First-principles data

According to optB88-vdW, tetragonal NbGe₂ in I4/mmm has an elastic Debye temperature of 456.0 K.
At the r²SCAN level, VBiO5 in C2/c (remark: doubtful: two programs disagree under PBEsol) shows a mean electron effective mass of 1.18 electron masses.
According to PBEsol, orthorhombic Mn₂Co₃Al in Cmmm (+1.5% biaxial strain in the (100) plane) has a density of states within about 0.2 eV of the Fermi level of 0.451 states/eV per atom, a spin polarisation near the Fermi level of 86.70 %, a largest spin moment on one atom of 2.658 μB, an energy relative to the unstrained cell of 6.647 meV/atom and a mean in-plane stress, positive in tension of 6.198 GPa.
According to r²SCAN, tetragonal Mg₃BN₃ in P4/mmm (+1.2% uniaxial strain along [110]) has a lattice constant a of 3.087 Å, a lattice constant c of 7.838 Å, a density of 2.796 g/cm³, a mean distance to the nearest neighbour of 1.747 Å, a shortest distance from N to its first shell of neighbours of 1.341 Å and a longest distance from N to its first shell of neighbours of 2.202 Å. Experiment gives Mg3BN3 (hexagonal, Mg3BN3(I), low-pressure phase, P63/mmc) a density of 2.4 g/cm³ (calculated from lattice parameters).
At the r²SCAN level, Sn2GeSiO8 in Cmmm shows a hole mass (harmonic mean over directions) of 1.396 m_e, a shear modulus (Hill average) of 127.9 GPa, a Young's modulus (Hill average) of 326.6 GPa, a Poisson's ratio (Hill average) of 0.277 and a longitudinal speed of sound in a polycrystal of 8.131 km/s.
At the PBEsol level, rhombohedral InGa₄P₂As₃ in R3m (-1.2% biaxial strain in the (0001) plane) shows a volume of 22 Å³ per atom.
According to LDA, rhombohedral Ba₃TaNbO₈ in R3m (remark: doubtful: it includes the strain energy of another functional's geometry) has an energy of mixing from Ba3Nb2O8 and Ba3Ta2O8 in the R-3m structure of 0.058 meV/atom.
According to PBEsol, SrZn2Bi2 in C2/m has a volume of 28 Å³ per atom.
At the r²SCAN level, orthorhombic NbO₂F in Imma shows a volume of 15 Å³ per atom.
At the PBEsol level, Nb in Im-3m (-1.5% uniaxial strain along [001]) shows a volume of 17 Å³ per atom. In the lab, unstrained Nb (Im-3m) shows a volume of 18.56 Å³/atom (diffraction).
At the HSE06 level, monoclinic Cs₂Na₃LiBiAs in Pm (remark: doubtful: two programs disagree under PBEsol; without LO-TO splitting) shows a highest zone-center phonon frequency of 277 cm⁻¹.
At the LDA level, hexagonal HgO shows a lowest optical phonon at the zone centre (negative if imaginary) of 37.26 cm⁻¹.
At the r²SCAN level, cubic IrRhIn₂ in Fm3̄m shows a formation energy of -0.3 eV per atom.
At the PBEsol level, cubic IrRhCdGa in F4̄3m shows a lowest optical phonon at the zone centre (negative if imaginary) of 142.2 cm⁻¹.
At the B3PW91 level, trigonal CaMg₂AsBi in P3m1 shows a computed band gap of 1.6 eV.
According to SevenNet-l3i5 (machine-learned potential), orthorhombic WAlSe₂S₂ in Cmmm has a formation energy of -0.4 eV per atom.
At the r²SCAN level, monoclinic Ag₂ZnTiS₃Te in Cm (remark: without LO-TO splitting) shows a highest zone-center phonon frequency of 402 cm⁻¹.
At the LDA level, zinc-blende CdS in F-43m (+1.6% uniaxial strain along [111]) shows a lowest optical phonon at the zone centre (negative if imaginary) of 242.8 cm⁻¹.
According to PET-MAD-S 1.6 (machine-learned potential), monoclinic CsHBrI in Pm has a formation energy of -1.1 eV per atom.
At the PBEsol+SOC level, hcp Ag in P6₃/mmc shows a computed band gap of 0.0 eV. Measurements on Ag (Fm-3m) find a band gap of 0 eV (a metal, no gap).
At the PBEsol level, Sr2Zn2GeSn in P-6m2 (remark: doubtful) shows a Drude plasma energy (mean over directions) of 1.806 eV, a Drude plasma energy (in the basal plane) of 2.098 eV and a Drude plasma energy (along c) of 0.992 eV.
According to HSE06, MoWO4Cl4 in Pm (remark: doubtful: it includes the strain energy of another functional's geometry) has an energy of mixing from WO2Cl2 and MoO2Cl2 in the Pmc21 structure of 2.903 meV/atom.
At the BEEF-vdW level, tetragonal Li₂MgZnBi₂ in P4̄m2 (remark: without LO-TO splitting) shows a highest zone-center phonon frequency of 234 cm⁻¹.
At the HSE06 level, RuPtCuAl3 in Amm2 (remark: without LO-TO splitting) shows a highest zone-center phonon frequency of 400 cm⁻¹.